Calculations on orthorhombic Pd4PbGeAs2 in #44 with r2SCAN+rVV10 yield a bulk modulus of 125 GPa.

Calculations on tetragonal Tc5Si3 in #140 with DFT (PBEsol) yield a bulk modulus of 283 GPa.

With r2SCAN+rVV10, we obtain for orthorhombic Er2InSe in #63 a bulk modulus of 78 GPa.

Calculations on tetragonal Ni6InAs in #123 with r2SCAN meta-GGA yield a bulk modulus of 191 GPa.

Calculations on tetragonal MgZn4S5 in #82 with r2SCAN meta-GGA yield a bulk modulus of 74 GPa.

Calculations on Zn2Sn2SbAs3 in C2 with r2SCAN+rVV10 yield a bulk modulus of 60 GPa.

Experimentally, CaZnSi2O6 (C2/c) has a bulk modulus of 109.6 GPa (single crystal, high-pressure single-crystal X-ray diffraction). With r2SCAN meta-GGA, we obtain for petedunnite (CaZnSi2O6) in C2/c a bulk modulus of 118 GPa.

With r2SCAN+rVV10, we obtain for elpasolite Cs2NaScF6 a bulk modulus of 45 GPa.

Calculations on tetragonal In2AlP3 in #119 with r2SCAN meta-GGA yield a bulk modulus of 75 GPa.

With r2SCAN meta-GGA, we obtain for tetragonal GdPt2In5Sn2 in #119 a bulk modulus of 82 GPa.

Calculations on orthorhombic LuFeAl in #38 with r2SCAN meta-GGA yield a bulk modulus of 94 GPa.

Calculations on SrTi2O5 in Cmcm with r2SCAN meta-GGA yield a bulk modulus of 148 GPa.